## ordered ZnS0.25Se0.75 (Cm)
r²SCAN+rVV10 results
calculated smallest direct gap: 1.932 eV

## hexagonal Al4SiC4, +1.5% [11-20] uniaxial strain
LC-ωPBE results
calculated smallest direct gap: 7.534 eV
measured: unstrained Al4SiC4 (hexagonal wurtzite-type Al4SiC4, P63mc): smallest direct gap = 3.2 eV (phase modulated spectroscopic ellipsometry)

## Sn3S2Se4 (P3m1), -0.5% [0001] uniaxial strain
DD-RSH-CAM results
calculated smallest direct gap: 1.864 eV

## ordered Ba0.5Sr0.25Ca0.25O (P2/m)
DD-r²SCANH results
calculated smallest direct gap: 4.856 eV

## GeSe2 (I-42d), +3% isotropic strain within the (110) plane
MN15 results
calculated smallest direct gap: 4.081 eV
measured: unstrained GeSe2 (P21/c): band gap = 2.5 eV (crystalline)

## half-Heusler IrTaGe
HISS results
calculated smallest direct gap: 2.934 eV

## Zn6S5Te (P3m1)
hybrid DFT (HSE06) results
calculated smallest direct gap: 1.186 eV

## ZnCd3SSe2Te (Cm), +1% uniaxial strain along [010]
DFT (r2SCAN) results
calculated smallest direct gap: 0.974 eV

## Si7C (I-42m), 7.5 GPa
hybrid DFT (HSE06) results
calculated smallest direct gap: 0.905 eV

## La2Zr2O5Te2 (I4/mmm), at 6 GPa
r²SCANh+SOC results
calculated smallest direct gap: 1.329 eV

## ordered CaCd0.5Zn0.5O2 (I-42m)
hybrid DFT (HSE06) results
calculated smallest direct gap: 3.311 eV
hole mass (harmonic mean over directions): 2.373 m_e

## alpha-quartz SiO2
M06-SX results
calculated smallest direct gap: 8.576 eV
measured: SiO2 (P42/mnm): optical gap = 8.75 eV (single crystal, 290 K, optical absorption threshold)

## In4PAs2Sb (P-4m2)
DFT (r2SCAN) results
remark: doubtful: the gap is so narrow that the bands may be crossed or inverted
calculated smallest direct gap: 0.065 eV

## Zn5HgS3Se3 (P3m1)
GW (G0W0@r²SCAN) results
calculated smallest direct gap: 1.888 eV

## rhombohedral TiBaO3 (R3m), +1.5% [11-20] uniaxial strain
hybrid DFT (HSE06) results
calculated smallest direct gap: 4.121 eV
measured: unstrained TiBaO3 (tetragonal, P4mm): smallest direct gap = 3.13 eV (single crystal, 298 K, from k^2 extrapolation, optical absorption edge)

## Pb2MgI6 (C2/m), +3% [010] uniaxial strain
rVV10 results
calculated smallest direct gap: 2.427 eV

## B2Al3As5 (I-4m2)
OFR2 results
calculated smallest direct gap: 0.707 eV

## ThZnLi2Te4 (P2/m)
CAM-B3LYP results
calculated smallest direct gap: 3.875 eV

## YNaS2 (I4_1/amd)
DSH results
calculated smallest direct gap: 3.726 eV

## Li2SnN2 (P-3m1)
hybrid DFT (HSE06) results
calculated smallest direct gap: 3.453 eV

## RbSe (P-6m2)
DFT (r2SCAN) results
calculated smallest direct gap: 1.538 eV

## SnAgRbCl6 (P312), fixed CsAgSnCl6 cell
hybrid DFT (HSE06) results
calculated smallest direct gap: 3.452 eV

## wurtzite SiC, +1.2% [1-100] uniaxial strain
GW (G0W0@HSE06) results
calculated smallest direct gap: 5.360 eV
measured: unstrained SiC (cubic, F-43m): smallest direct gap = 6.0 eV (300 K)

## Al5Sb3Se3 (Pmm2)
hybrid DFT (HSE06) results
calculated smallest direct gap: 1.460 eV